First-principles data

Crystal & Symmetry & Theory & Result & experiment \\
\hline
lanthanum nickel germanide LaNi2Ge2 & #139 & PBEsol & a-axis lattice constant 4.157 Å; unit cell dimension c 9.770 Å; ρ 7.901 g/cc; mean distance to the closest neighbouring atom 2.533 Å; shortest interatomic distance 2.365 Å & a = 4.186, c = 9.904 Å (ThCr2Si2-type body-centred tetragonal, 300 K, powder XRD) \\
HfWN2O2 & Pc & PBEsol & a-axis lattice constant 5.004 Å; lattice parameter b 5.038 Å; unit cell dimension c 5.198 Å; ρ 10.85 g/cc; mean distance to the closest neighbouring atom 1.977 Å; lattice parameter β (conventional cell) 99.28 ° & - \\
beta-Sn & - & PBE & a-axis lattice constant 5.930 Å; unit cell dimension c 3.228 Å; ρ 6.947 g/cc; mean distance to the closest neighbouring atom 3.073 Å; shortest interatomic distance 3.073 Å & a = 5.82, c = 3.17 Å (white tin, 298 K), density = 7.28 g/cm³ (white tin, 293 K) \\
Cd1 I1 P1 Sr1 & #25 & PBEsol & a-axis lattice constant 4.500 Å; lattice parameter b 4.965 Å; unit cell dimension c 6.885 Å & - \\